DFT results

[r2SCAN meta-GGA] Au2In2SnBi (R3m): lattice parameter along the a axis = 4.646 Å, unit cell dimension c = 24.52 Å
[HSE06 hybrid DFT] cadmium(II) oxide (CdO) (#176): lattice parameter along the a axis = 8.610 Å, unit cell dimension c = 3.725 Å, theoretical density = 5.350 g/cm3, mean nearest-neighbour distance = 2.136 Å, shortest interatomic contact = 2.136 Å [measured: CdO (rock-salt, Fm-3m): density = 8.2 g/cm³]
[HSE06 hybrid DFT] magnesium aluminum oxide (MgAl2O4) (#141), substitutional Au on the Al site, 1 out of 8: lattice parameter along the a axis = 5.834 Å, unit cell dimension c = 8.106 Å, ⟨d⟩ from the doped site to its 6 NNs = 2.150 Å, volume change per atom = 4.555 %
[HSE06 hybrid DFT] GaMg2PN4 (#31): lattice parameter along the a axis = 6.137 Å, lattice constant b = 5.628 Å, unit cell dimension c = 5.072 Å, theoretical density = 3.893 g/cm3, mean nearest-neighbour distance = 1.777 Å, average nearest-neighbor distance around Mg (CN = 4) = 2.059 Å
[r2SCAN meta-GGA] Mo3W4 (#12): lattice parameter along the a axis = 9.485 Å, lattice constant b = 4.470 Å, unit cell dimension c = 5.242 Å, theoretical density = 15.37 g/cm3, mean nearest-neighbour distance = 2.733 Å, β angle of the conventional unit cell = 95.79 °
[r²SCAN+D3(BJ)] tantalum triselenide (TaSe3) (#11): lattice parameter along the a axis = 9.881 Å, lattice constant b = 3.506 Å, unit cell dimension c = 10.48 Å, theoretical density = 7.975 g/cm3, mean nearest-neighbour distance = 2.620 Å, β angle of the conventional unit cell = 106.5 ° [measured: a = 9.834, c = 10.421 Å (single crystal, 295 K, single-crystal X-ray diffraction, on the paper's own axes)]
[r2SCAN meta-GGA] SnInLa14 (#123): lattice parameter along the a axis = 7.228 Å, unit cell dimension c = 10.59 Å
[DFT (PBEsol)] Ni3Pt5 (#123), substitutional Zn on the Ni site (site 1 of 2), 8.33% Zn doping: lattice parameter along the a axis = 2.704 Å, unit cell dimension c = 14.73 Å, ⟨d⟩ from the doped site to its 12 NNs = 2.650 Å, volume change per atom = 0.469 %